formula; space group; case; theory; remark; result; experiment
BiAg2Li; Fm-3m; -; MS2; -; average band velocity magnitude at E_F 8.240 10⁵ m/s; -
AgNiRu2; R-3m; in the unit cell of Ru2NiCu; DFT-LDA; -; calculated band gap 0.00 eV; -
BiFeS3; R3m; at 2 GPa; SevenNet-0 (machine-learned potential); -; cell volume per atom 18.5 Å³/atom; -
BrF3; Cmc2_1; uniaxial strain ∥ [001]: +2%; r2SCAN+D3(BJ); -; "crystal density 3.766 g/cm3; maximum first-shell bond length around bromine 1.804 angstrom"; -
MnCo; P-3m1; -; PW91; doubtful; "density of states within about 0.4 eV of the Fermi energy 1.478 states/eV per atom; spin polarization near the Fermi level 2.15 %; highest spin magnetic moment among all atomic sites 0.622 μ_B"; -
KSb2; C2/m; -; r2SCAN meta-GGA; -; cell volume per atom 38.9 Å³/atom; -
MoCr4N5; R-3m; -; DFT (PBE); -; "spin polarization near the Fermi level 60.99 %; highest spin magnetic moment among all atomic sites 2.601 μ_B"; -
Fe4B3C3O15; R3; -; r2SCAN meta-GGA; -; net magnetization 0.03 Bohr magnetons per atom; -
Nb2SiN; P4/mmm; under +0.75% shear between [110] and [001]; TPSS; -; "density of states within about 0.2 eV of the Fermi energy 0.615 states/eV per atom; average band velocity magnitude at E_F 5.455 10⁵ m/s; strain energy E_s 0.152 meV atom⁻¹; tangential stress 0.461 GPa"; -
NbZrCN; P4mm; uniaxial strain ∥ [001]: +3%; revPBE; -; calculated band gap 0.00 eV; -
IrRuSr4O8; C2/m; (010) plane strained biaxially by -3%; DFT (PBEsol); doubtful; net magnetization 0.00 Bohr magnetons per atom; -
GaIn3O6; R3; -; DFT-LDA; -; cell volume per atom 11.7 Å³/atom; -
antifluorite K2Se; -; (001) plane strained biaxially by -1.5%; SevenNet-0 (machine-learned potential); -; cell volume per atom 38.1 Å³/atom; unstrained K2Se (Fm-3m): volume = 37.69 Å³/atom (diffraction)
NbTi; Cmmm; -; DFT (PBEsol); -; cell volume per atom 16.9 Å³/atom; -
V2O5; P-1; +3% (100) biaxial strain, out-of-plane dimension fixed; PBE+D3(BJ); doubtful; "directionally averaged hole effective mass (harmonic mean) 2.498 m₀; strain energy E_s 20.52 meV atom⁻¹"; -
CdAuGe8; Cmmm; -; PET-OMat-S (machine-learned potential); -; frequency of the lowest Γ-point optical mode (negative values denote imaginary frequencies) 45.27 cm⁻¹; -
Pb4ZnSe5; I4/mmm; on the lattice of Pb4SnSe5; DFT (PBEsol); doubtful; directionally averaged hole effective mass (harmonic mean) 0.223 m₀; -
SnGeSe2; Pmn2_1; (010) plane strained biaxially by -0.75%; DFT-LDA; -; cell volume per atom 23.0 Å³/atom; -
CrHfN2; Imm2; -; DFT (PBE); -; cell volume per atom 10.6 Å³/atom; -
In3AuNi2; Cccm; -; SevenNet-l3i5 (machine-learned potential); -; frequency of the lowest Γ-point optical mode (negative values denote imaginary frequencies) 31.43 cm⁻¹; -
VPt2Se4Te2; P-3m1; -; r2SCAN+rVV10; -; "density of states within about 0.2 eV of the Fermi energy 0.473 states/eV per atom; spin polarization near the Fermi level 66.92 %; highest spin magnetic moment among all atomic sites 1.842 μ_B"; -
GaInO3 II; -; uniaxial strain ∥ [0001]: -1.5%; DFT (PBEsol); without LO-TO splitting; highest Γ-point phonon frequency 667 cm⁻¹; -
Sc2InAlN4; P2/m; -2% biaxial strain in the (010) plane; DFT (PBE); -; cell volume per atom 10.9 Å³/atom; -
CuInSe2; R3m; -2% uniaxial strain along [11-20]; DFT (PBEsol); -; strain averaged over the two transverse directions 0.693 %; -